Calculated properties

Sn₂S₃Se (Ima2), biaxially strained by +0.5% in the (001) plane; HSE06@PBE; theoretical minimum direct energy gap: 1.530 eV
ZrSn₂PtS₈ (C2/m); HSEsol; theoretical minimum direct energy gap: 1.552 eV
dolomite-type MgB₂SnO₆; DFT-PBEsol; theoretical minimum direct energy gap: 3.901 eV
MgZnO₂ (C2/m), under uniaxial strain of +3% in the [010] direction, other dimensions fixed; PBE0; theoretical minimum direct energy gap: 4.355 eV [experiment: MgZnO2 (alloy, P63mc): band gap 4.5 eV (film)]
WMoSe₄ (P3̄m1); rev-vdW-DF2; theoretical minimum direct energy gap: 1.271 eV [experiment: WMoSe4 (alloy, P63/mmc): smallest direct gap 1.6 eV (80 K, reflectance)]
WMo₃S₈ (Pmm2), (010)-plane biaxial strain: +2%, cell clamped out of plane; DFT-PBE; theoretical minimum direct energy gap: 1.292 eV
CdS (P6₃mc); HSE06@PBE; theoretical minimum direct energy gap: 2.051 eV [experiment: CdS (sphalerite, F-43m): band gap 2.42 eV (298 K)]
GeSi₃ (R3m), (0001)-plane biaxial strain: +4.5%, cell clamped out of plane; DFT-r2SCAN; theoretical minimum direct energy gap: 0.494 eV
HfZrO₄ (P4̄m2); vdW-DF; theoretical minimum direct energy gap: 4.201 eV
Pb₂HfZrO₆ (I4/m); HSE06@PBE; theoretical minimum direct energy gap: 3.358 eV
HfTi₃O₈ (C222), biaxially strained by -1% in the (001) plane; GFN1-xTB (tight binding); theoretical minimum direct energy gap: 1.604 eV
ScPb₂TaO₆ (Amm2); HSEsol; theoretical minimum direct energy gap: 3.876 eV
NaLiAl₂O₄ (C2/m), +3.6% [001]/[010] shear strain; GW (G₀W₀@PBEsol); theoretical minimum direct energy gap: 8.322 eV
InGaSSe, nanosheet, under an in-plane biaxial strain of +3%; DFT-HSE06; theoretical minimum direct energy gap: 2.384 eV
Mg₃ZnS₄ (Cmmm); DFT-HSE06; theoretical minimum direct energy gap: 2.506 eV
ZrNBr, nanosheet; DFT-r2SCAN; theoretical minimum direct energy gap: 2.207 eV